Simulation summary

formula  symmetry  case  theory  remark  result  experimental value
trigonal Sc₅FePo₆  P3̄1m, #162  -  PBEsol+SOC  not the ground state  density of electronic states g(E) within roughly 0.4 eV on either side of the Fermi level 0.886 states/eV per atom; max. atomic spin moment m_s 2.699 μB; magnitude of the largest atomic orbital magnetic moment 0.191 μB  -
rhombohedral InCl₃  R3̄, #148  at a pressure of 3 GPa  DFT-LDA  without LO-TO splitting  highest Γ-point phonon frequency 309 1/cm  -
monoclinic VTi₃Si₂Ge₂  Pm, #6  -  r²SCAN  -  electron-phonon coupling constant λ 0.286; electronic mean free path ℓ at 300 K 5.215 nm  -
LiCdPTe4  I-4  -  r²SCAN  -  hole effective mass (harmonic mean over directions) 0.587 m₀  -
inverse Heusler Mn₂RuSn  F4̄3m, #216  keeping the Mn₂FeSn lattice  LDA (VWN)  -  density of electronic states g(E) within roughly 0.2 eV on either side of the Fermi level 1.982 states/eV per atom; average band velocity magnitude at E_F 1.277 10⁵ m/s; spin polarisation near the Fermi level -0.30 %; max. atomic spin moment m_s 2.787 μB  -
tetragonal EuZn₃In  I4mm, #107  -  HSEsol  without LO-TO splitting  highest Γ-point phonon frequency 177 1/cm  -
CsRbSn2O3  R-3m  -2.4% biaxial strain in the (10-10) plane  HISS  -  cell volume per atom 23.7 A^3/atom  -
orthorhombic AgAu₂Cu₅  Cmmm, #65  -  HISS  -  density of electronic states g(E) within roughly 0.4 eV on either side of the Fermi level 0.206 states/eV per atom; mixing enthalpy with respect to Cmmm Au₃Cu₅ and Cmmm Ag₃Cu₅ -15.30 meV atom⁻¹  -
orthorhombic Hf₂Ta₂CN  Cmmm, #65  -  r²SCAN  -  cell volume per atom 14.7 A^3/atom  -
tetragonal ordered Mg₀.₂Cd₀.₈S  I4̄m2, #119  -  optB86b-vdW  -  hole effective mass (harmonic mean over directions) 0.388 m₀  -
tetragonal RuNiCuAl₃  P4mm, #99  -  MACE-MPA-0 (machine-learned potential)  -  second-order elastic constant C44 93.43 GPa; ν (Hill average) 0.282; v_L (polycrystal) 6.409 km/s; polycrystalline transverse sound velocity 3.531 km/s; Θ_D (elastic) 498.9 K  -
monoclinic ordered Hf₀.₅Zr₀.₅S₂  P2/m, #10  (001)-plane biaxial strain: -2.4%  rev-vdW-DF2  -  energy relative to the unstrained structure 8.107 meV atom⁻¹; direction-averaged in-plane stress σ_ip (positive for tension) -2.517 GPa  -
yavapaiite-type SrGeP₂O₈  C2/m, #12  uniaxially strained by -0.5% along [010]  optB88-vdW  -  calculated energy band gap 4.58 eV  -
AgPdIn2Bi2  F222  -  HSE  -  enthalpy of formation -0.16 eV/atom  -
rhombohedral MgZn₄Se₃Te₂  R3m, #160  (0001)-plane biaxial strain: +2%  DFT-LDA  -  calculated energy band gap 0.52 eV  -
NiCuAl2  I-4m2  -  r2SCAN+rVV10  -  cell volume per atom 12.3 A^3/atom  -
hexagonal LuPt₂Al₃  P6/mmm, #191  -  SOGGA  -  density of electronic states g(E) within roughly 0.2 eV on either side of the Fermi level 0.392 states/eV per atom; Drude plasma energy ħω_p averaged over directions 5.110 eV; in-plane Drude plasma frequency 4.737 eV; Drude ħω_p (c-axis component) 5.783 eV; product of resistivity and electron mean free path, averaged over directions 13.55 10⁻¹⁶ Ω m²; basal-plane ρλ 13.48 10⁻¹⁶ Ω m²  -
Zr3BN  R-3  -  BLYP  doubtful: it includes the strain energy of another functional's geometry  enthalpy of formation -0.85 eV/atom  -
tetragonal BaSr₂SnN  P4/mmm, #123  -  r2SCAN-L  -  density of electronic states g(E) within roughly 0.2 eV on either side of the Fermi level 1.079 states/eV per atom  -
cubic ordered Mg₀.₂₅Zn₀.₇₅Te  P4̄3m, #215  (110)-plane biaxial strain: +1.5%  DD-RSH-CAM  -  calculated energy band gap 2.52 eV  unstrained Mg0.25Zn0.75Te (alloy, F-43m): band gap = 2.4 eV (UV-vis-NIR transmittance)
tetragonal YRuCoB₂  I4̄m2, #119  -  HSE  -  density of electronic states g(E) within roughly 0.4 eV on either side of the Fermi level 0.171 states/eV per atom; highest zone-center phonon frequency of the computed cell 765.5 1/cm  -
monoclinic CoAuBi₃  P2₁/m, #11  (001)-plane biaxial strain: -1%  r²SCAN  -  density of electronic states g(E) within roughly 0.2 eV on either side of the Fermi level 0.547 states/eV per atom; energy relative to the unstrained structure 1.390 meV atom⁻¹; direction-averaged in-plane stress σ_ip (positive for tension) -0.869 GPa  -
Mg2HgZnTe4  Pmm2  +0.8% biaxial strain in the (100) plane  PBE0  -  calculated E_g (direct) 2.369 eV  -
hexagonal SiO₂  P6₃22, #182  uniaxially strained by +1.6% along [0001]  non-SCC DFTB (tight binding)  -  energy relative to the unstrained structure 2.630 meV atom⁻¹; uniaxial normal stress (compression negative) 3.628 GPa  -